DFT results

optB88-vdW predicts that N substituting for C (5-fold site) in Mg2C3 in C2/m (1 in 36) (remark: doubtful: it includes the strain energy of another functional's geometry) has an energy of substitution of -0.80 eV.

DFT (LDA) gives the (001) facet of Mg4Co in No. 15 (11.7 Å thick) a total magnetic moment per atom of 0.11 Bohr magnetons per atom.

HSE12s gives the (001) facet of YNi4Sn6 in No. 121 (13.9 Å thick) an E_vac − EF of 4.60 eV.

HSEsol predicts that the (101) facet of WRh3Al2 in No. 123 (11.0 Å thick) (remark: doubtful: it includes the strain energy of another functional's geometry) has a surface energy per unit area of 2.87 J/m^2.

DFT-PBEsol predicts that the (001) facet of LaSbO4 in No. 15 (4.1 Å thick) has a valence band maximum below the vacuum level of 5.62 eV.

hybrid DFT (HSE06) predicts that the v_Pd (q = 0) defect (site 1 of 3) in La2Pd4Al3Si in No. 115 (pure-element reservoirs, 30-atom supercell) (remark: doubtful: it includes the strain energy of another functional's geometry) has an energy of formation of 2.17 eV.

rMS-RPBEl predicts that the Cd_V defect (site 2 of 2) in V2TiMoS8 in No. 25 (substitution level 1/4) has a D(E) averaged from about 0.4 eV below to about 0.4 eV above EF of 0.426 states/eV per atom, a spin polarization near EF of 40.67 %, a total spin magnetic moment of the cell of 5.258 μB and a largest single-site spin moment (m_max) of 1.012 μB.

hybrid DFT (HSE06) predicts that Cd3ZnSTe3 in No. 160 has a lattice parameter a of 4.442 Å, a unit cell dimension c of 43.73 Å, a volumetric mass density of 5.449 g/cm³, an average nearest-neighbour interatomic distance of 2.666 Å and a minimum nearest-neighbour distance of 2.541 Å.

hybrid DFT (HSE06) gives the (010) facet of RuCrP2 in No. 26 (12.2 Å thick) an E_vac − EF of 4.08 eV.

DFT-PBEsol gives a slab cut parallel to the (001) plane of CaPtH4 (roughly 10 angstroms thick, using the ordered phase's crystallographic axes, outermost hydrogen atoms replaced by chlorine) (remark: doubtful) an E_vac − EF of 4.18 eV.

rev-vdW-DF2 predicts that an isolated sheet of WMoS2Se2 in No. 12 (3 layers thick) has a calculated energy gap of 1.03 eV. In experiments on WMoS2Se2 (alloy, P63/mmc), the optical gap is 1.74 eV (nanostructure, UV-Vis absorbance).

MACE-MPA-0 (machine-learned potential) predicts that the P_Ga (q = 0) defect in Ga3Al4P7 in No. 146 (pure-element reservoirs, 28-atom supercell) has an energy of formation of 2.38 eV.

HSEsol gives RbFeMo2O8 in No. 147 (remark: not the ground state) a calculated energy gap of 3.57 eV.

GAM predicts that a neutral Si vacancy in BaCu2Si in R-3m (32-atom cell, from the pure elements) (remark: doubtful: it includes the strain energy of another functional's geometry) has an energy of formation of 2.17 eV.

PET-OMat-S (machine-learned potential) predicts that the (100) facet of Fe3Ir in No. 59 (6.0 Å thick) has a surface energy per unit area of 2.26 J/m^2.

DFT-PBEsol predicts that the Li_Sn (q = 0) defect (site 1 of 2) in NaLiSn2Br6 in No. 146 (pure-element reservoirs, 30-atom supercell) has an energy of formation of -0.74 eV.